Computed values

## Sr₂Zr₂N₅ in P4/mmm, No. 123
r2SCAN meta-GGA results
B0: 116 GPa

## LiRu₃C in Pm3̄m, No. 221
SevenNet-l3i5 (machine-learned potential) results
B0: 253 GPa

## V₅C₃P₂ in R3̄m, No. 166
PET-OMAD-S (machine-learned potential) results
B0: 232 GPa

## Sc₄AsTe₄ in C2/m, No. 12
r2SCAN meta-GGA results
B0: 52 GPa

## MgPo in F4̄3m, No. 216
DFT (PBEsol) results
B0: 31 GPa

## La₂Rh₃Cd in R3̄m, No. 166
DFT (PBEsol) results
B0: 121 GPa

## cubic NaNbO₃, pressure: 8 GPa
AFQMC results
B0: 236 GPa
measured: NaNbO3 (Pbcm) at ambient pressure: bulk modulus 157.5 GPa (298 K)

## Sr₂Au₂PAs in P6̄m2, No. 187
MACE-MPA-0 (machine-learned potential) results
B0: 56 GPa

## KHF₂ in R3̄m, No. 166
SevenNet-0 (machine-learned potential) results
B0: 18 GPa
measured: KHF2 (I4/mcm): bulk modulus 25.1 GPa (powder)

## Pb₅SnS₅Se in P3m1, No. 156
MACE-MPA-0 (machine-learned potential) results
B0: 47 GPa

## Mn₃CoNi₁₂ in P4/mmm, No. 123
SevenNet-0 (machine-learned potential) results
B0: 179 GPa

## CaPt₂ZnGa in P4/nmm, No. 129
HSE06 hybrid DFT results
B0: 110 GPa

## CoAu₂In in Pmmm, No. 47
DFT (PBEsol) results
B0: 147 GPa

## TiSiO₄ in Cmmm, No. 65
SevenNet-l3i5 (machine-learned potential) results
B0: 222 GPa

## Ca₂CdTe₃ in Immm, No. 71, lattice fixed to that of Ca₂MgTe₃
PET-OMAD-S (machine-learned potential) results
B0: 46 GPa

## PtIrNi2Al4 in Amm2
MACE-MPA-0 (machine-learned potential) results
B0: 192 GPa